beta-MoAg2O4, on the r2SCAN+D4 structure | r²SCAN | electronic dielectric constant: 4.88
cubic SrCl2, on the r2SCAN+rVV10 structure | r²SCAN+rVV10 with independent particles and r²SCAN+rVV10's gap | electronic dielectric constant: 3.03 [experiment: electronic permittivity = 2.86 (single crystal, 300 K, from classical oscillator fit to measured reflectivity, far-infrared reflectivity)]
orthorhombic PbCsBr3 | PBE | electronic dielectric constant: 4.23
Pb4FeSb6S14 in P21/c, on the r2SCAN+D4 structure | PBEsol+U (remark: on the structure from r²SCAN+D4) | electronic dielectric constant: 12.5
In2HgTe4 in I-42m, on the r2SCAN+rVV10 structure | HSE06 (remark: on the structure from r²SCAN+rVV10) | electronic dielectric constant: 9.20 [experiment: electronic permittivity = 8.53 (defect stannite, single crystal, along c, 300 K, infrared reflectivity)]
Nb2Mn4O9 in P-3c1 | BLYP | electronic dielectric constant: 7.38
Si-I | PBEsol | electronic dielectric constant: 13.3 [experiment: electronic permittivity = 11.8 (from refractive index extrapolated to long wavelength)]
malayaite (SnCaSiO5) | BLYP | electronic dielectric constant: 3.44
cubic SrF2 in Fm-3m | r²SCAN0 | electronic dielectric constant: 2.06 [experiment: electronic permittivity = 2.07 (fluorite)]
rutile MnF2 in P42/mnm | revPBE+D3 (remark: D3 may have made this false) | electronic dielectric constant: 2.79 [experiment: electronic permittivity = 2.25 (rutile, single crystal, along c, infrared reflectivity)]
zircon (ZrSiO4) | PBE0 | electronic dielectric constant: 3.66 [experiment: electronic permittivity = 3.84 (zircon, above 10^12 Hz)]
Li2B4O7 in I41cd | r²SCAN+D3 | electronic dielectric constant: 2.55
cubic TaYBa2O6 | B3LYP | electronic dielectric constant: 4.02
zinc-blende ZnSe in F-43m | r²SCAN | electronic dielectric constant: 6.31 [experiment: electronic permittivity = 5.7]
rock-salt MgS, on the r2SCAN structure | r²SCAN with independent particles and HSE06's gap | electronic dielectric constant: 5.05 [experiment: electronic permittivity = 5.1 (rock salt)]
rock-salt EuTe in Fm-3m | B3LYP | electronic dielectric constant: 5.98 [experiment: electronic permittivity = 5.92]
Zn2Te3O8 in C2/c | r²SCAN+D3 | electronic dielectric constant: 4.13
Ca2Mg5Si8O24H2 in C2/m | LDA | electronic dielectric constant: 2.82
wurtzite CdSe in P63mc | r²SCAN+rVV10 | electronic dielectric constant: 6.42 [experiment: electronic permittivity = 6.35 (wurtzite)]
perovskite TaKO3 | HSEsol | electronic dielectric constant: 4.56 [experiment: electronic permittivity = 4.592]
bunsenite (NiO) | PBE+D3 (remark: D3 may have made this false) | electronic dielectric constant: 17.1 [experiment: electronic permittivity = 5.4]
TiBa2Ge2O8 in Cmm2 | PBE | electronic dielectric constant: 3.46
B1 PbS, on the r2SCAN+D4 structure | r²SCAN | electronic dielectric constant: 14.2 [experiment: electronic permittivity = 18.4 (rock-salt)]
spinel Fe2MnO4 in Fd-3m | PBE+U | electronic dielectric constant: 6.40
ZnBaF4 in Cmc21 | LDA | electronic dielectric constant: 2.63
BaHo2ZnO5 in Pnma | r²SCAN+D3 | electronic dielectric constant: 4.22
wolframite-type MoMgO4 | PBE+U | electronic dielectric constant: 4.73
Nb2Sr2O7 in Cmc21 | revPBE+D3 | electronic dielectric constant: 4.65
double perovskite WZnBa2O6 | r²SCAN+D3 | electronic dielectric constant: 4.57
SmAlO3 in Pnma | PBE+D3 | electronic dielectric constant: 4.38
tetragonal BaO2 in I4/mmm | HSE06+D3 | electronic dielectric constant: 3.27
orthoferrite FeYbO3 | HSE06 | electronic dielectric constant: 5.04